DFT results

Q: What does r2SCAN give for Fr2LuAgI3Br3 in #42?
A: The mean electronic relative permittivity is 3.714 and the long-wavelength refractive index (mean over directions) is 1.927.

Task: estimate the r2SCAN result for LiTlCl2 in #63.
Answer: mean electronic relative permittivity 3.419 and long-wavelength refractive index (mean over directions) 1.849

Task: estimate the r²SCAN+D3(BJ)-ATM result for LaAgF4 in #123.
Answer: mean electronic relative permittivity 2.622, long-wavelength refractive index (mean over directions) 1.619 and birefringence (extraordinary less ordinary index) -0.019

Task: estimate the PBEsol result for MgCd5S4Se2 in #8 (remark: doubtful).
Answer: mean electronic relative permittivity 6.173 and long-wavelength refractive index (mean over directions) 2.485

Q: What does r2SCAN give for ScAg3As2O8 in #12 (uniaxially strained by +1% along [010])?
A: The mean electronic relative permittivity is 4.076 and the long-wavelength refractive index (mean over directions) is 2.019.

Task: estimate the r²SCAN+D3(BJ)-ATM result for K2PdO3 in #12 (remark: doubtful).
Answer: mean electronic relative permittivity 5.899 and long-wavelength refractive index (mean over directions) 2.429

Task: estimate the r²SCAN+D3(BJ) result for Li2LuYSe4 in #10 (same cell size and shape as Li2LaYSe4).
Answer: mean electronic relative permittivity 5.767 and long-wavelength refractive index (mean over directions) 2.401

Task: estimate the r²SCAN+D3(BJ)-ATM result for Mg6SSe2Te3 in Pm (+2.4% biaxial strain in the (100) plane, other dimensions held).
Answer: mean electronic relative permittivity 4.609 and long-wavelength refractive index (mean over directions) 2.147

Task: estimate the r2SCAN result for MgZn3STeSe2 in #25.
Answer: mean electronic relative permittivity 5.958 and long-wavelength refractive index (mean over directions) 2.441

Task: estimate the PBEsol+D3(BJ) result for K2NiF4-type C2S in #139 (uniaxially strained by +2.4% along [110]).
Answer: mean electronic relative permittivity 3.797 and long-wavelength refractive index (mean over directions) 1.949
As measured, unstrained Ca2SiO4 (β (larnite), P21/c) has a refractive index of 1.715 (at 589 nm).

Task: estimate the PBEsol result for AgPbBr3 in #6.
Answer: mean electronic relative permittivity 4.679 and long-wavelength refractive index (mean over directions) 2.163

Q: What does PBEsol give for Tl6WO12 in #148 (same cell size and shape as Sc6WO12) (remark: doubtful)?
A: The mean electronic relative permittivity is 6.722 and the long-wavelength refractive index (mean over directions) is 2.593.

Task: estimate the PBEsol result for ordered Cs0.5Rb0.5Se in #26 (same cell size and shape as CsRbTe2).
Answer: mean electronic relative permittivity 4.145 and long-wavelength refractive index (mean over directions) 2.036

Task: estimate the PBEsol result for AgHfPO5 in #15.
Answer: mean electronic relative permittivity 3.854 and long-wavelength refractive index (mean over directions) 1.963

Q: What does r2SCAN give for Mg2Sn2Se3Te in #8 ((100) in-plane biaxial strain of -1%) (remark: doubtful)?
A: The mean electronic relative permittivity is 14.50 and the long-wavelength refractive index (mean over directions) is 3.808.

Task: estimate the EV93 result for Sc2GaAl2N5 in #160.
Answer: mean electronic relative permittivity 8.039 and long-wavelength refractive index (mean over directions) 2.835

Q: What does PBEsol give for Li2CdPbO4 in I-42m (remark: doubtful)?
A: The mean electronic relative permittivity is 6.036 and the long-wavelength refractive index (mean over directions) is 2.457.

Q: What does PBEsol give for BTO in #148?
A: The mean electronic relative permittivity is 4.956, the long-wavelength refractive index (mean over directions) is 2.226 and the birefringence (extraordinary less ordinary index) is -0.149.
Experiment gives BaTiO3 (P4mm) an electronic permittivity of 5.76 (square of refractive index), a refractive index of 2.39 (single crystal, wavelength not explicitly stated) and a size of the birefringence of 0.064 (single crystal, at 600 nm).

Q: What does PBEsol give for chalcopyrite magnesium silicon arsenide (remark: doubtful)?
A: The mean electronic relative permittivity is 10.29 and the long-wavelength refractive index (mean over directions) is 3.207.

Task: estimate the EV93 result for GaPO2S2 in #1.
Answer: mean electronic relative permittivity 3.570 and long-wavelength refractive index (mean over directions) 1.889

Task: estimate the PBEsol result for ordered Cd0.5Zn0.5Te in #26 (remark: doubtful).
Answer: mean electronic relative permittivity 8.757 and long-wavelength refractive index (mean over directions) 2.959

Q: What does r2SCAN give for potassium bromide in #63?
A: The mean electronic relative permittivity is 2.107 and the long-wavelength refractive index (mean over directions) is 1.452.
When KBr (Fm-3m) is measured, the electronic permittivity is 2.34 and the refractive index is 1.54 (IR window material).

Task: estimate the PBEsol result for AlSiS3 in #162.
Answer: mean electronic relative permittivity 7.082 and long-wavelength refractive index (mean over directions) 2.661

Q: What does PBEsol give for Ag3C3N3Te2S in #8 (remark: doubtful: it relaxed to a cell whose proportions differ from the given one's by over 8%)?
A: The mean electronic relative permittivity is 4.197 and the long-wavelength refractive index (mean over directions) is 2.049.